{"compound": "CdCu2S4Ti", "space_group": "No. 121", "method": "r2SCAN", "calculated band gap [eV]": 0.87}
{"compound": "VSn2S6", "system": "sheet", "method": "WC", "remark": "doubtful", "density of states within about 0.2 eV of the Fermi level [states/eV per atom]": 0.418}
{"compound": "Pb3SeTe2", "space_group": "No. 139", "method": "PBE", "remark": "doubtful: it includes the strain energy of another functional's geometry", "formation energy [eV/atom]": -0.42}
{"compound": "In3PAsSb", "space_group": "Cm", "system": "-2.4% biaxial strain in the (001) plane", "method": "PBE", "longest distance from P to its first shell of neighbours [Å]": 2.612, "strain normal to the (001) plane [%]": 2.136}
{"compound": "Ta4W3", "space_group": "No. 166", "method": "EAM (force field)", "remark": "doubtful: it relaxed to a cell whose proportions differ from the given one's by over 8%; without LO-TO splitting", "highest zone-center phonon [cm-1]": 153}
{"compound": "HfO8Si2Ti", "space_group": "No. 3", "method": "PBE", "calculated smallest direct gap [eV]": 2.721}
{"compound": "delafossite CoO2Pd", "space_group": "No. 166", "system": "uniaxial [1-100] strain of -4.5%", "method": "PBEsol", "mean Fermi velocity [10⁵ m/s]": 4.836, "energy relative to the unstrained cell [meV/atom]": 17.06, "uniaxial stress, positive in tension [GPa]": -11.98}
{"compound": "rock-salt TaC", "space_group": "Fm-3m", "method": "WC", "volume [Å³/atom]": 11.0, "expt.": "volume 11.04 Å³/atom (diffraction)"}